Computed values

rock salt scandium monosulfide, +2.4% uniaxial strain parallel to [001] by r²SCAN => electronic density of states near the Fermi level (within about 0.2 eV) 0.530 states/eV per atom, ⟨v_F⟩ 7.186 10⁵ m/s, Drude plasma energy ħω_p averaged over directions 6.605 eV, ħω_p,ab 6.699 eV, c-axis Drude plasma frequency 6.410 eV, directionally averaged resistivity–mean free path product 8.726 10⁻¹⁶ Ω m²
scheelite-type SrMoO4 (I41/a) by PBEsol => second-order elastic constant C44 33.74 GPa, highest Γ-point phonon frequency of the simulation cell 880.9 1/cm, Poisson's ratio (Voigt–Reuss–Hill average) 0.298, longitudinal acoustic velocity (polycrystalline average) 4.960 km/s, v_t (polycrystal) 2.662 km/s, Debye temperature (elastic) 363.6 K; vs expt.: C44 = 34.9 GPa (tetragonal, single crystal, 298 K), Poisson's ratio = 0.301 (Hill average from single-crystal elastic constants, ultrasonic pulse), longitudinal speed of sound = 5.106 km/s (298 K, Hill average from single-crystal elastic constants, ultrasonic pulse), transverse speed of sound = 2.83 km/s (298 K, Hill average from single-crystal elastic constants, ultrasonic pulse), Debye temperature = 373 K (calorimetric, relaxation calorimetry)
ZnMgSe2 (P3m1, No. 156) by PW91 => hole effective mass (harmonic mean over directions) 0.348 m0
HfRuNiSi2 (I-4m2) by PBEsol => incompressibility 204 GPa
beta-H2CdO2, +2% isotropic strain within the (0001) plane by GW (G₀W₀@PBEsol) => calculated bandgap 3.17 eV; vs expt.: H2CdO2 (P-3m1): band gap = 4.45 eV (nanostructure, 40 nm, optical absorption)
B2 MgAu by PBEsol => λ_e-ph 0.369, electron MFP at 300 K 16.54 nm
Mo2Zr2CN (I-4m2, No. 119) by PBEsol => average volume per atom 14.1 Å3/atom
HgCdTe2 (R3m, No. 160) by PBEsol => incompressibility 42 GPa